Simulation summary

LiRuIn2 in Fm-3m; r²SCAN+rVV10; atomic volume 16.7 Å³ per atom; vs measured: volume = 16.69 Å³/atom (diffraction)